Calculated properties

crystal	space group	case	functional	result	experiment
YScO3	Pnma	(001) surface, 5.4 Å film	HSE12	computed smallest direct gap 5.260 eV	-
MgTi3O6	-	(11-20) film, about 8 Å thick (on the ordered crystal's own axes)	hybrid DFT (HSE06)	computed smallest direct gap 0.861 eV	-
SrSnS$_{2}$(010) surface	Cm	t$_{film}$ = 8.8 Å	DFT (r2SCAN)	computed smallest direct gap 1.123 eV	-
ordered Mg$_{0.4}$Cd$_{0.6}$Se$_{0.4}$Te$_{0.6}$	Imm2	-	hybrid DFT (HSE06)	computed smallest direct gap 1.893 eV	-
Li$_{5}$CuO$_{4}$	P$\bar{1}$	-	HISS	computed smallest direct gap 3.529 eV; hole mass (harmonic mean over directions) 1.619 m_e	-
Al$_{2}$SiS(110) surface	I$\bar{4}$2d	t$_{film}$ = 3.9 Å	HISS	computed smallest direct gap 2.338 eV	-
lithium sulfide(010) surface	Pnma	t$_{film}$ = 9.4 Å	hybrid DFT (HSE06)	computed smallest direct gap 4.066 eV	-
Li$_{2}$ZnSiS$_{4}$(100) surface	I$\bar{4}$	t$_{film}$ = 5.5 Å	DFT (r2SCAN)	computed smallest direct gap 3.387 eV	-
PbBiO$_{2}$F(010) surface	P2$_{1}$/m	t$_{film}$ = 7.7 Å	HISS	computed smallest direct gap 4.462 eV	-
lanthanum fluorosulfide(11$\bar{2}$0) surface	P$\bar{6}$m2	t$_{film}$ = 12.3 Å	HSE12s	computed smallest direct gap 2.833 eV	bulk LaSF (P4/nmm): band gap = 2.71 eV (powder, diffuse reflectance)
Bi$_{3}$SbS$_{2}$Te$_{4}$	Pm	atomically thin sheet, 2L	HSE06+D3	computed smallest direct gap 0.725 eV	-
ordered In$_{0.6}$Al$_{0.4}$P$_{0.8}$Sb$_{0.2}$(11$\bar{2}$0) surface	R3m	t$_{film}$ = 4.1 Å	DFT (PBEsol)	computed smallest direct gap 1.913 eV	-
MgBe$_{2}$Se$_{3}$(010) surface	Cc	t$_{film}$ = 11.5 Å	hybrid DFT (HSE06)	computed smallest direct gap 3.808 eV	-
ordered As$_{2}$S$_{1.5}$Te$_{1.5}$	Cm	atomically thin sheet, 1L	rev-vdW-DF2	computed smallest direct gap 1.088 eV	-
ordered K$_{0.5}$Na$_{0.5}$GeAs	-	(11$\bar{2}$0) thin film, about 8 Å thick, with indium in place of the outermost sodium	HSE12s	computed smallest direct gap 0.940 eV	-
MgH$_{2}$OCl$_{2}$(001) surface	Pnma	t$_{film}$ = 16.9 Å	DFT (r2SCAN)	computed smallest direct gap 2.707 eV	-
Na$_{2}$TiTeO$_{6}$(11$\bar{2}$0) surface	R$\bar{3}$	t$_{film}$ = 8.1 Å	DFT (LDA)	computed smallest direct gap 1.947 eV	-
Y$_{2}$CF$_{2}$	-	(11$\bar{2}$0) thin film, approximately 7 Å thick, indexed in the unit cell of the ordered structure	optB88-vdW	computed smallest direct gap 1.195 eV	-
ordered Cd$_{0.2}$Zn$_{0.8}$Te	Cm	-	SCAN+rVV10	computed smallest direct gap 1.283 eV	-
Y$_{2}$S$_{2}$Se(010) surface	Immm	t$_{film}$ = 10.7 Å	hybrid DFT (HSE06)	computed smallest direct gap 3.092 eV	-
Cs2BaSn2S4	C2/m	(010) surface, 4.1 Å film	hybrid DFT (HSE06)	computed smallest direct gap 1.968 eV	-
KInS(001) surface	Cmcm	t$_{film}$ = 6.0 Å	hybrid DFT (HSE06)	computed smallest direct gap 2.202 eV	-
Cd3Hg2Se5	R3m	(11-20) surface, 8.6 Å film	hybrid DFT (HSE06)	computed smallest direct gap 1.743 eV	-
CuIrS$_{2}$(11$\bar{2}$0) surface	R$\bar{3}$m	t$_{film}$ = 10.7 Å	DFT (r2SCAN)	computed smallest direct gap 0.471 eV	-